When Sc5Se3 in Pnma is calculated with r²SCAN, the shear modulus is 32 GPa and the Young's modulus is 85 GPa.

When the rhombohedral TiWC₂ (10-14) surface in R-3m, rhombohedral is calculated with r²SCAN, the surface energy is 1.49 J/m2.

When tetragonal Co₂N in P4/mmm, tetragonal is calculated with r²SCAN, the largest atomic moment is 1.56 μB, the magnetisation is 1.23 T, the size of the spin polarisation at Fermi level is 49 % and the lead of parallel spins over the best other order is 36 meV per magnetic atom.

We ran r²SCAN on monoclinic Hf₈ON₂ in C2/m, monoclinic and found that its volume is 16.7 Å³/atom.

We ran r²SCAN on rhombohedral Hf₄MoC₃N₂ in R-3m, rhombohedral and found that its formation energy is -1.25 eV/atom.

When the zinc-blende MgS (110) surface is calculated with HSE06, as a correction to r2SCAN+rVV10, the ionisation energy by HSE06 is 7.22 eV and the electron affinity by HSE06 is 2.65 eV.

When HfSeS in P3m1 is calculated with a fit to the RPA's screening (on r2SCAN's bands), the inverse range of the screening is 1.27 Å⁻¹.

When ScIn3S6 in R-3 is calculated with r2SCAN+rVV10, the bulk modulus is 87 GPa.

When the (01-15) surface of Ca2Al3Sn in R-3m is calculated with r²SCAN, the surface energy is 0.77 J/m2.

When cubic IrSb₂ in Pa-3, cubic is calculated with HSE06, the computed band gap is 0.00 eV. In experiments on IrSb2 (P21/c), the band gap is 0.98 eV (polycrystal, from high-temperature transport measurements).

When the (001) surface of Ho2Ir3Ga9 in Cmcm is calculated with r²SCAN, the surface energy is 1.48 J/m2.

When tetragonal Cr₂NbO₆ in P4₂/mnm, tetragonal is calculated with r²SCAN, the volume is 10.3 Å³/atom.